rhombohedral Sc2InAl2N5 (#166)
functional: PBEsol
formation energy per atom: -1.28 eV/atom

tetragonal Y2AsO2 (#139)
functional: WC
remark: without LO-TO splitting
highest phonon wavenumber at q = 0 (without LO–TO splitting): 576 cm^-1

tetragonal PdNi2Ga (#123), ε_biax = -1.6% in the (110) plane
functional: MS-PBEl
net magnetic moment μ: 0.24 μ_B/atom

tetragonal ZrNbAs (#139), ε_biax = +0.8% in the (001) plane
functional: HISS
cell volume per atom: 18.3 Å³/atom

Ca2NH (P-3m1)
functional: GW (G₀W₀@r²SCAN)
computed bandgap: 2.72 eV

tetragonal CdZn2S3 (#119)
functional: Stillinger-Weber (force field)
cell volume per atom: 21.3 Å³/atom

trigonal TeP2O6F2 (#147), ε_biax = +1% in the (0001) plane
functional: r²SCAN+D3(BJ)
remark: without LO-TO splitting
highest phonon wavenumber at q = 0 (without LO–TO splitting): 1068 cm^-1

tetragonal Cu2NiSn (#123)
functional: PBEsol
unit-cell parameter a: 3.699 Å
c: 3.878 Å
crystallographic density Dx: 9.531 g cm⁻³
average nearest-neighbor distance ⟨dNN⟩: 2.615 Å

tetragonal PtCu3Al4 (#123)
functional: PBEsol
formation energy per atom: -0.38 eV/atom

rhombohedral PbBrI (#166)
functional: r²SCAN+D3(BJ)
lowest optical phonon frequency at Γ (imaginary shown as negative): 15.88 cm^-1

trigonal Na2NiO2 (#164)
functional: HSE06
net magnetic moment μ: 0.33 μ_B/atom

orthorhombic WRuCu2 (#40)
functional: PBEsol
formation energy per atom: 0.21 eV/atom

cubic NaBaAlH6 (#216)
functional: EV93
hole effective mass (harmonic mean over directions): 0.938 m_0

monoclinic Rb2GeF2Cl4 (#12)
functional: AM05
formation energy per atom: -2.02 eV/atom

orthorhombic Pb3HgSn2Te6 (#38)
functional: HISS
mean density of states in a window of roughly ±0.4 eV centred on EF: 0.136 states/eV per atom

orthorhombic Ba2MgAs2 (#36)
functional: r²SCAN
mean electronic dielectric constant ε∞: 7.987
n_avg (long-wavelength limit, mean over directions): 2.826

tetragonal RbIn4I5 (#87), ε_biax = +1.5% in the (001) plane
functional: PBEsol
cell volume per atom: 42.3 Å³/atom

orthorhombic FeAl (#74), under 6 GPa pressure
functional: HSE06
computed bandgap: 0.00 eV
measured: FeAl (Pm-3m) at ambient pressure: band gap = 0 eV (metallic, no gap)

orthorhombic Mg2Zn3S4Se (#44)
functional: r²SCAN
electron band mass: 0.21 m_0

cubic Ti3Pd (#223)
functional: PET-OMAD-S (machine-learned potential)
cell volume per atom: 15.6 Å³/atom

PtSi4C4Sn (P3m1), +1% biaxial strain in the (11-20) plane
functional: BLYP
computed bandgap: 0.00 eV

tetragonal LaIrGeN (#129)
functional: PBEsol
lowest optical phonon frequency at Γ (imaginary shown as negative): 77.01 cm^-1

tetragonal ZrRuIr6 (#123)
functional: r²SCAN
electrical resistivity at 300 K: 15.7 uOhm cm

CdIn2GeAs4 (I-42m)
functional: B1WC
cell volume per atom: 26.0 Å³/atom